{"formula": "Ta4Mo3", "sg": "I4/mmm", "xc": "PBEsol", "theoretical bandgap [eV]": 0.00}
{"formula": "Cs2CaCd2S4", "sg": "C2/m", "case": "+2.4% strain along [100], no Poisson relaxation", "xc": "r²SCAN", "theoretical bandgap [eV]": 2.44}
{"formula": "PdPt3Ag", "sg": "C2/c", "xc": "r²SCAN", "theoretical bandgap [eV]": 0.00}
{"formula": "cubic Li3Bi", "xc": "evGW@r2SCAN", "theoretical bandgap [eV]": 0.99, "expt.": "band gap 0.7 eV (thermal gap)"}
{"formula": "Cu5Al3", "sg": "Cmmm", "xc": "HSE06", "theoretical bandgap [eV]": 0.00}
{"formula": "Sb2OSeS", "sg": "P1", "xc": "r²SCAN", "remark": "doubtful: the cells may differ in a second way, such as a distortion that only some of them made, so their differences needn't come from the stated change", "theoretical bandgap [eV]": 1.23}
{"formula": "Ag2CaCl4", "sg": "C2/m", "xc": "r²SCAN", "theoretical bandgap [eV]": 2.91}
{"formula": "ScZr2Mg", "sg": "I-4m2", "xc": "vdW-DF", "theoretical bandgap [eV]": 0.00}
{"formula": "RbNaCdTe2", "sg": "I-4m2", "xc": "HSE06", "theoretical bandgap [eV]": 1.83}
{"formula": "PtGe2", "sg": "Fm-3m", "case": "cell parameters taken from PtSn2", "xc": "HSE12s+SOC", "theoretical bandgap [eV]": 0.00, "expt.": "unstrained PtGe2 (Pnnm): band gap 0 eV (metallic, no gap)"}
{"formula": "CaSrICl3", "sg": "R3m", "xc": "HSE06", "theoretical bandgap [eV]": 5.43}
{"formula": "Ba2SrNb2O8", "sg": "R-3m", "case": "cell parameters taken from Ba2SrV2O8", "xc": "r2SCAN+D3(BJ)", "theoretical bandgap [eV]": 5.29}
{"formula": "ordered Ta0.5Nb0.5", "sg": "Fd-3m", "xc": "HSEsol", "theoretical bandgap [eV]": 0.00}
{"formula": "α-GeTe", "sg": "R3m", "xc": "mTASK", "theoretical bandgap [eV]": 0.72, "expt.": "optical gap 0.8 eV (crystalline, approximate absorption edge, probably Burstein-shifted above the true gap)"}
{"formula": "SrCuSF", "sg": "P4/nmm", "xc": "HSE06", "theoretical bandgap [eV]": 2.83, "expt.": "band gap 3.1 eV"}
{"formula": "Ni3S", "sg": "Cmcm", "case": "(001)-plane biaxial strain: +4.5%", "xc": "WC", "theoretical bandgap [eV]": 0.00}
{"formula": "ZrNbTa2Ge2", "sg": "P4mm", "xc": "HSEsol", "theoretical bandgap [eV]": 0.00}
{"formula": "Ca2YS3", "sg": "P-3m1", "xc": "HSE06", "theoretical bandgap [eV]": 0.00}
{"formula": "MgSc2SiO6", "sg": "I4/m", "xc": "HSE06", "theoretical bandgap [eV]": 4.50}
{"formula": "TaZnAg", "sg": "P4/nmm", "case": "cell parameters taken from TaAuAg", "xc": "LDA", "theoretical bandgap [eV]": 0.00}
{"formula": "CdGeN2", "sg": "I-42d", "case": "+1.6% biaxial strain parallel to (001), zero out-of-plane strain", "xc": "HSE06", "theoretical bandgap [eV]": 1.84}
{"formula": "SrTe", "sg": "P6_3/mmc", "case": "external pressure of 4.5 GPa", "xc": "r²SCAN", "theoretical bandgap [eV]": 2.06, "expt.": "SrTe (Fm-3m) at ambient pressure: smallest direct gap 3.6 eV (optical spectroscopy)"}
{"formula": "CsRbTl2Hg2S4", "sg": "P2", "case": "+1% biaxial strain in the (001) plane, other dimensions held", "xc": "r²SCAN", "theoretical bandgap [eV]": 1.89}
{"formula": "Ga5AlSb6", "sg": "P31m", "xc": "HSE06", "theoretical bandgap [eV]": 0.76}
{"formula": "Sb2Te3", "sg": "Fdd2", "xc": "r²SCAN", "theoretical bandgap [eV]": 0.22, "expt.": "Sb2Te3 (rhombohedral, R-3m): band gap 0.3 eV"}
{"formula": "WPt4", "sg": "I4/m", "xc": "HSE06", "theoretical bandgap [eV]": 0.00}
{"formula": "AgBi3O6", "sg": "P2/m", "xc": "HSE06", "theoretical bandgap [eV]": 1.52}
{"formula": "CaLa2TiO6", "sg": "R3", "case": "on the lattice of CaLa2HfO6", "xc": "r²SCAN", "theoretical bandgap [eV]": 3.87}
{"formula": "TlGaSSe", "sg": "R3m", "xc": "HSE06+D3(BJ)", "theoretical bandgap [eV]": 0.77}
{"formula": "NH4At", "sg": "Imm2", "case": "(001)-plane biaxial strain: +1%", "xc": "PBEsol+D3", "theoretical bandgap [eV]": 3.38}
{"formula": "InGa3PSb3", "sg": "Pmm2", "case": "cell parameters taken from InAl3PSb3", "xc": "HSE06", "theoretical bandgap [eV]": 0.52}
{"formula": "4H-Ag", "sg": "P6_3/mmc", "case": "+2.4% uniaxial strain parallel to [11-20]", "xc": "HSE06", "theoretical bandgap [eV]": 0.00, "expt.": "unstrained Ag (phase not stated): band gap 0 eV (a metal, no gap)"}